alpha-SnSe (space group Pnma) by r²SCAN+rVV10 => gap slope with pressure -97.9 meV/GPa, theoretical gap slope with log volume 2.84 eV, theoretical least direct gap slope with log volume 4.36 eV, hydrostatic bulk modulus 29.0 GPa [measured: bulk modulus 31.1 GPa (alpha-SnSe, GeS type, orthorhombic Pnma, synchrotron powder XRD in DAC)]
SrAgTeF (space group P4/nmm) by r²SCAN => gap slope with pressure 65.2 meV/GPa, theoretical gap slope with log volume -3.31 eV, theoretical least direct gap slope with log volume -3.31 eV, hydrostatic bulk modulus 50.8 GPa
Y₂TiVO₆ (space group P2₁/c) by r²SCAN+U => gap slope with pressure -14.3 meV/GPa, theoretical gap slope with log volume 2.66 eV, theoretical least direct gap slope with log volume 2.70 eV, log moment slope with log volume 0.26, hydrostatic bulk modulus 185 GPa
Ca₄MnF₁₀ (space group R3̄m) by r²SCAN+U => gap slope with pressure 8.1 meV/GPa, theoretical gap slope with log volume -0.75 eV, theoretical least direct gap slope with log volume -0.78 eV, log moment slope with log volume 0.03, hydrostatic bulk modulus 93.5 GPa
Cs₂KTlF₆ (space group Fm3̄m) by r²SCAN => gap slope with pressure 55.8 meV/GPa, theoretical gap slope with log volume -1.98 eV, theoretical least direct gap slope with log volume -3.05 eV, hydrostatic bulk modulus 35.4 GPa
TiFe₃Si₂ (space group P3̄m1) by r²SCAN => gap slope with pressure 4.7 meV/GPa, theoretical gap slope with log volume -1.21 eV, theoretical least direct gap slope with log volume -1.27 eV, hydrostatic bulk modulus 258 GPa
double perovskite Sr₂CoNbO₆ (space group Fm3̄m) by r²SCAN+U => gap slope with pressure 17.3 meV/GPa, theoretical gap slope with log volume -3.25 eV, theoretical least direct gap slope with log volume -3.31 eV, hydrostatic bulk modulus 188 GPa
NaPr₂RuO₆ (space group P2₁/c) by r²SCAN (remark: 4f levels left out; 4f moments left out) => gap slope with pressure -11.1 meV/GPa, theoretical gap slope with log volume 1.37 eV, theoretical least direct gap slope with log volume 1.57 eV, log moment slope with log volume 0.10, hydrostatic bulk modulus 123 GPa
paraelectric hexagonal YGaO₃ by r²SCAN => gap slope with pressure 34.5 meV/GPa, theoretical gap slope with log volume -6.19 eV, theoretical least direct gap slope with log volume -6.53 eV, hydrostatic bulk modulus 180 GPa
RbIrCdH₆ (space group P312) by r²SCAN => gap slope with pressure -12.7 meV/GPa, theoretical gap slope with log volume 0.40 eV, theoretical least direct gap slope with log volume -0.38 eV, hydrostatic bulk modulus 31.4 GPa
Na2CuP4O12 (space group C2/c) by r²SCAN => gap slope with pressure 11.0 meV/GPa, theoretical gap slope with log volume -0.43 eV, theoretical least direct gap slope with log volume -0.43 eV, log moment slope with log volume 0.02, hydrostatic bulk modulus 39.2 GPa
C₉H₈ClCoN₃O₃ (space group Cc) by r²SCAN+rVV10 => gap slope with pressure -14.7 meV/GPa, theoretical gap slope with log volume 0.24 eV, theoretical least direct gap slope with log volume 0.22 eV, log moment slope with log volume -0.04, hydrostatic bulk modulus 16.5 GPa
Cs4SnBr6 (space group R-3c) by r²SCAN+rVV10 => gap slope with pressure -78.3 meV/GPa, theoretical gap slope with log volume 1.13 eV, theoretical least direct gap slope with log volume 1.01 eV, hydrostatic bulk modulus 14.5 GPa
SrTe₂ (space group I4/mcm) by r²SCAN+rVV10 => gap slope with pressure -16.6 meV/GPa, theoretical gap slope with log volume 0.60 eV, theoretical least direct gap slope with log volume -0.53 eV, hydrostatic bulk modulus 36.4 GPa
KScO₂ (space group R3̄m) by r²SCAN => gap slope with pressure 4.8 meV/GPa, theoretical gap slope with log volume -0.52 eV, theoretical least direct gap slope with log volume -0.57 eV, hydrostatic bulk modulus 109 GPa
C6H12N2O6P2Zn2 (space group P21/c) by r²SCAN+rVV10 => gap slope with pressure 124 meV/GPa, theoretical gap slope with log volume -2.80 eV, theoretical least direct gap slope with log volume -2.58 eV, hydrostatic bulk modulus 22.6 GPa
Mn₄CrF₁₀ (space group R3̄m) by r²SCAN+U => gap slope with pressure 0.7 meV/GPa, theoretical gap slope with log volume -0.08 eV, theoretical least direct gap slope with log volume -0.13 eV, log moment slope with log volume 0.05, hydrostatic bulk modulus 110 GPa
Cu₂CdSnSe₂S₂ (space group C2) by r²SCAN => gap slope with pressure 37.4 meV/GPa, theoretical gap slope with log volume -2.46 eV, theoretical least direct gap slope with log volume -2.46 eV, hydrostatic bulk modulus 65.7 GPa
Sr4RuNbO8 (space group Cmmm) by r²SCAN => gap slope with pressure -20.2 meV/GPa, theoretical gap slope with log volume 2.82 eV, theoretical least direct gap slope with log volume 2.67 eV, log moment slope with log volume 0.19, hydrostatic bulk modulus 140 GPa
K₂AgCaCl₅ (space group Cmc2₁) by r²SCAN+rVV10 => gap slope with pressure 27.0 meV/GPa, theoretical gap slope with log volume -0.66 eV, theoretical least direct gap slope with log volume -0.66 eV, hydrostatic bulk modulus 24.5 GPa
C7H6CuIN4 (space group C2) by r²SCAN+rVV10 => gap slope with pressure 48.0 meV/GPa, theoretical gap slope with log volume -0.77 eV, theoretical least direct gap slope with log volume -0.34 eV, hydrostatic bulk modulus 16.1 GPa
Na₂Cu(C₅O₅)₂·6H₂O (space group P1̄) by r²SCAN+rVV10 => gap slope with pressure 17.2 meV/GPa, theoretical gap slope with log volume -0.42 eV, theoretical least direct gap slope with log volume -0.76 eV, hydrostatic bulk modulus 24.6 GPa
Y₂O₂(CN₂) (yttrium oxycyanamide) (space group P6₃/mmc) by r²SCAN => gap slope with pressure 13.7 meV/GPa, theoretical gap slope with log volume -1.78 eV, theoretical least direct gap slope with log volume -2.06 eV, hydrostatic bulk modulus 129 GPa
Ba₆Y₂Co₄O₁₅ (space group P2/c) by r²SCAN+U => gap slope with pressure 4.2 meV/GPa, theoretical gap slope with log volume -0.38 eV, theoretical least direct gap slope with log volume -0.65 eV, log moment slope with log volume 0.11, hydrostatic bulk modulus 91.8 GPa
MnV₃O₉ (space group C2/c) by r²SCAN+U => gap slope with pressure -54.8 meV/GPa, theoretical gap slope with log volume 2.10 eV, theoretical least direct gap slope with log volume 2.10 eV, log moment slope with log volume 0.04, hydrostatic bulk modulus 38.3 GPa
K₂Zn₂(SO₄)₃ (space group P2₁3) by r²SCAN => gap slope with pressure 107 meV/GPa, theoretical gap slope with log volume -6.57 eV, theoretical least direct gap slope with log volume -7.01 eV, hydrostatic bulk modulus 61.7 GPa
GaVO₃ (space group P2₁/m) by r²SCAN+U => gap slope with pressure -10.4 meV/GPa, theoretical gap slope with log volume 1.02 eV, theoretical least direct gap slope with log volume 0.90 eV, log moment slope with log volume 0.19, hydrostatic bulk modulus 98.0 GPa
Lu₂Si₂O₇ (lutetium pyrosilicate) (space group P2₁/c) by r²SCAN => gap slope with pressure 23.5 meV/GPa, theoretical gap slope with log volume -3.57 eV, theoretical least direct gap slope with log volume -3.57 eV, hydrostatic bulk modulus 152 GPa
ZrNb3(PO4)6 (space group R3) by r²SCAN => gap slope with pressure 6.7 meV/GPa, theoretical gap slope with log volume -0.44 eV, theoretical least direct gap slope with log volume -0.28 eV, hydrostatic bulk modulus 65.8 GPa
Cu3Mn2O8 (space group P-1) by r²SCAN+U => gap slope with pressure -20.3 meV/GPa, theoretical gap slope with log volume 1.27 eV, theoretical least direct gap slope with log volume 1.22 eV, log moment slope with log volume -0.07, hydrostatic bulk modulus 62.3 GPa
C9H14O3 (space group P-1) by r²SCAN+rVV10 => gap slope with pressure -32.7 meV/GPa, theoretical gap slope with log volume 0.40 eV, theoretical least direct gap slope with log volume 0.22 eV, hydrostatic bulk modulus 12.2 GPa
clinosafflorite (cobalt diarsenide) by r²SCAN => gap slope with pressure -1.6 meV/GPa, theoretical gap slope with log volume 0.23 eV, theoretical least direct gap slope with log volume 0.56 eV, hydrostatic bulk modulus 140 GPa